Simulation summary

GGA-PBE run on hexagonal FeCsSiO4 [P6_3] finished: maximum on-site magnetic moment = 3.57 μ_B, saturation magnetisation μ_0M_s = 0.00 T, energy advantage of parallel spin alignment over the best alternative arrangement = -33 meV per magnetic atom
r2SCAN+U run on orthorhombic Mn2La3As2F7 [Imm2] finished: magnetic moment per atom = 0.00 μB/atom
GGA-PBE run on cubic ReBa2NaO6 [Fm-3m] finished: average volume per atom = 14.7 Å^3/atom; vs expt.: volume = 14.18 Å³/atom (diffraction)
HSE run on rhombohedral PbKF3 [R3c] finished: calculated band-gap energy = 5.42 eV
PBEsol, harmonic run on cubic SnSr2 [Fm-3m] finished: PBEsol frequency of the lowest zone-center optical mode (imaginary given as negative) = 107 cm^-1, PBEsol maximum zone-center phonon frequency without the nonanalytic term = 112 cm^-1, lowest phonon frequency at cell-doubling q-points (PBEsol, negative if imaginary) = 49 cm^-1, PBEsol frequency of the most unstable phonon mode (negative, or 0 if no mode is unstable) = 0 cm^-1, maximum phonon frequency (PBEsol) = 138 cm^-1, average phonon frequency (PBEsol) = 90 cm^-1
r2SCAN+rVV10 run on tetragonal BiPb2O2I3 [P4mm] finished: magnetic moment per atom = 0.00 μB/atom
r2SCAN+U run on tetragonal CrNaRb2F5 [P4/mmm] finished: average volume per atom = 17.2 Å^3/atom
r²SCAN run on tetragonal Re4YB4 [P4_2/n] finished: average volume per atom = 12.8 Å^3/atom
GGA-PBE run on tetragonal GaMoNi2 [I4/mmm] finished: calculated band-gap energy = 0.00 eV
r²SCAN run on RuIrZn2 [R-3m] finished: shear modulus G = 85 GPa, Young's modulus of elasticity = 225 GPa
HSE06+D3 run on trigonal ZrCu2Cl6 [P-3] finished: ΔE_f = -1.39 eV atom⁻¹
GGA-PBE run on tetragonal MnCsSb [P4/nmm] finished: magnetic moment per atom = 0.00 μB/atom
r2SCAN+U run on Mn2GeO4 [I-4] finished: calculated band-gap energy = 2.04 eV
r²SCAN run on trigonal Be2NaRb3F8 [P-3m1] finished: bulk modulus = 37 GPa
r²SCAN run on TaW3C [P4/nmm], no spin finished: crystallographic density D_x = 17.60 g/cc, cohesive energy of the solid = 8.17 eV atom⁻¹, density of states at the Fermi level = 0.36 per eV per atom
r²SCAN run on Mn5C2 [C2/c] finished: maximum on-site magnetic moment = 3.01 μ_B, saturation magnetisation μ_0M_s = 0.20 T, Fermi-level spin polarization magnitude = 13 %, energy advantage of parallel spin alignment over the best alternative arrangement = -97 meV per magnetic atom
r²SCAN run on tetragonal Zn2IrEuSb [I4mm] finished: shear modulus G = 24 GPa, Young's modulus of elasticity = 64 GPa
r2SCAN+rVV10 run on orthorhombic ZrYTlS6 [Imm2] finished: ΔE_f = -1.39 eV atom⁻¹
r2SCAN+rVV10 run on Cs2HgGeTe4 [I-42m] finished: bulk modulus = 19 GPa
r2SCAN+rVV10 run on Ba2CuPdO4 [Pmma] finished: calculated E_g^dir = 0.43 eV
r²SCAN run on tetragonal MoGdGe [P4/nmm] finished: maximum on-site magnetic moment = 7.24 μ_B, saturation magnetisation μ_0M_s = 1.45 T, Fermi-level spin polarization magnitude = 45 %, energy advantage of parallel spin alignment over the best alternative arrangement = 11 meV per magnetic atom
r2SCANh run on LiZn2GaO4 [Pc] finished: magnetic moment per atom = 0.00 μB/atom
r²SCAN run on monoclinic Mg2H7B [C2] finished: average volume per atom = 12.5 Å^3/atom
r²SCAN run on rhombohedral Al8Zn9La2 [R-3m] finished: crystallographic density D_x = 5.50 g/cc, cohesive energy of the solid = 2.84 eV atom⁻¹, density of states at the Fermi level = 0.414 per eV per atom
HSE run on trigonal TiAgRbF6 [P312] finished: calculated band-gap energy = 4.66 eV
r2SCAN+rVV10 run on cubic Ca3LiN [Pm-3m] finished: calculated band-gap energy = 0.00 eV
r²SCAN run on tetragonal BiCu2MgY4 [I4/mcm] finished: ΔE_f = -0.47 eV atom⁻¹
r²SCAN run on CaNiC2 [Cc] finished: magnetic moment per atom = 0.00 μB/atom
GGA-PBEsol run on cubic Rh7Sc4Si6 [Im-3m] finished: ΔE_f = -1.12 eV atom⁻¹
r²SCAN run on rhombohedral TcMnO3 [R3c] finished: ΔE_f = -1.77 eV atom⁻¹
r²SCAN run on hexagonal Ga3Pd2NiSc3 [P-62m] finished: crystallographic density D_x = 6.86 g/cc, decomposition energy (negative if stable) = -2 meV atom⁻¹, cohesive energy of the solid = 4.54 eV atom⁻¹, density of states at the Fermi level = 0.87 per eV per atom
r2SCAN+U run on LiMgFeV2O8 [Cm] finished: ΔE_f = -2.39 eV atom⁻¹